Simulation summary

| compound | space group | case | theory | remark | theoretical VBM–CBM gap [eV] | measured |
|---|---|---|---|---|---|---|
| Ge$_2$SeTe | #6 | - | vdW-DF2 | doubtful: the gap is so narrow that the bands may be crossed or inverted | 0.1 | - |
| Fe2USi2 | I4/mmm, #139 | under biaxial strain of +0.75% in the (001) plane | LDA (VWN) | - | 0.0 | unstrained Fe2USi2 (ThCr2Si2 type, I4/mmm): band gap = 0 eV (a metal, no gap) |
| Fe$_6$CoSi | #123 | (110) biaxial strain, ε = +1% | DFT-PBEsol | - | 0.0 | - |
| Be$_2$Zn$_2$TeS$_3$ | #8 | - | DFT-r2SCAN | - | 1.8 | - |
| Y$_3$As$_2$Bi | #164 | P$\bar{3}$m1 atomic arrangement with 33% mixed pairs | DFT (LDA) | - | 0.0 | - |
| La3Mg4Lu | P4/mmm | +0.75% biaxial strain in the (001) plane | DFT-HSE06 | - | 0.0 | - |
| B20-type manganese monogermanide | - | +2% (111) biaxial strain, out-of-plane dimension fixed | PBEsol+DMFT | - | 0.0 | unstrained MnGe (P213): band gap = 0 eV (a metal, no gap) |
| Hg$_2$Cd$_6$S$_7$Se | #156 | - | r2SCAN0 | - | 2.2 | - |
| BGO (Bi$_4$Ge$_3$O$_{12}$) | #139 | uniaxially strained by +4.5% along [110] | TASK | - | 2.2 | unstrained Bi4Ge3O12 (eulytite, I-43d): band gap = 4.1 eV (298 K, approximate) |
| NbPtS$_2$Se$_2$ | #6 | at a pressure of 4 GPa | HSE06+D3(BJ) | - | 0.0 | - |
| CoNi$_3$Pt$_4$ | #139 | - | DFT-r2SCAN | - | 0.0 | - |
| Ba$_2$GaNbO$_6$ | #123 | - | DD-RSH-CAM | - | 3.1 | - |
| AuIF6 | R-3 | - | DFT-r2SCAN | - | 0.7 | - |
| CoNi4Ru2Al4 | P3m1 | +1.5% shear strain between [11-20] and [1-100] | DFT-PBEsol | - | 0.0 | - |
| K2SnI6 | Fm-3m | - | HSE03 | - | 0.6 | - |
| Cu$_2$Cr$_3$TaS$_8$ | #166 | - | HSE12 | not the ground state; doubtful | 0.6 | - |
| Cu$_2$CdSiSeS$_3$ | #1 | - | DFT-r2SCAN | - | 1.4 | - |
| rock salt yttrium mononitride | - | uniaxially strained by -1% along [001] | DFT-HSE06 | - | 1.0 | unstrained YN (Fm-3m): band gap = 1.5 eV |
| SrCoHgGa$_2$ | #123 | - | DFT (LDA) | - | 0.0 | - |
| Y$_2$MnNi$_4$Sb$_3$ | #115 | - | DFT-HSE06 | - | 0.0 | - |
| Cr$_2$Pd$_3$Pt$_5$ | #6 | collinear AFM, moments changing sign from one (001) plane to the next | HSE12s | - | 0.0 | - |
| Ag$_3$TeO$_3$F$_3$ | #146 | - | DFT-HSE06 | doubtful: it relaxed to a cell whose proportions differ from the given one's by over 8% | 1.9 | - |
| In3Al2BAs6 | P3m1 | - | HSEsol | - | 0.0 | - |
| Ba$_2$CdS$_3$ | #62 | - | DFT-r2SCAN | - | 2.6 | - |
| V$_2$NbIr$_3$ | #123 | - | TM | - | 0.0 | - |
| 2H-ScCuO$_2$ | #194 | [1$\bar{1}$00]–[11$\bar{2}$0] shear strain: +3.6% | DFT-HSE06 | - | 3.6 | unstrained ScCuO2 (phase not stated): optical gap = 3.3 eV |
| Ag$_4$Cd$_2$SiGeS$_8$ | #6 | (001) biaxial strain, ε = +2% | Hartree-Fock | - | 8.6 | - |
| Sr3Ga2O6 | R-3c | - | DFT-r2SCAN | - | 2.9 | - |
| Cs2NaYbCl6 | Fm-3m | -1.2% biaxial strain in the (001) plane | SOGGA11-X | 4f levels left out | 8.5 | Cs2NaYbCl6 (Fm-3m): optical gap = 4.12 eV (nanostructure, UV-vis absorption) |
| Co$_2$Al$_3$ | #139 | at a pressure of 3 GPa | PBEsol+DMFT | - | 0.0 | - |
| ReWS3Se | P3m1 | - | HSE06+D3(BJ) | - | 0.0 | - |
| RbMg$_4$Sb$_3$ | #123 | - | DFT-HSE06 | - | 1.4 | - |